Simulation summary

DFT-PBE gives KScNb2O6 (P4/mmm) a volume of 13 Å³/atom.
CHGNet 0.3.0 (machine-learned potential) gives Ni3IrGe2Si2 (I4mm) (-1% uniaxial strain along [110]) a volume of 13 Å³/atom.
PET-OMat-S+D3(BJ) (machine-learned potential) predicts that trigonal Te (P3221, trigonal) (under biaxial strain of -0.75% in the (0001) plane) has a volume of 33 Å³/atom. In experiments on unstrained Te (P3121), the volume is 33.94 Å³/atom (diffraction).
DFT-PBEsol predicts that rhombohedral AlBi2O6Ru (R-3, rhombohedral) has a volume of 11 Å³/atom.
PET-OMAD-S+D3(BJ) (machine-learned potential) gives monoclinic BiSe2 (C2/m, monoclinic) a volume of 25 Å³/atom.
DFT (r2SCAN) predicts that CdB4Ge (Pmmm) has a volume of 11 Å³/atom.
PET-OMAD-S (machine-learned potential) predicts that tetragonal ClCu2F (P4/mmm, tetragonal) has a volume of 14 Å³/atom.
PET-OMat-S (machine-learned potential) gives orthorhombic O3PbZr (Amm2, orthorhombic) a volume of 15 Å³/atom. In the lab, O3PbZr (Amm2) shows a volume of 14.36 Å³/atom (diffraction).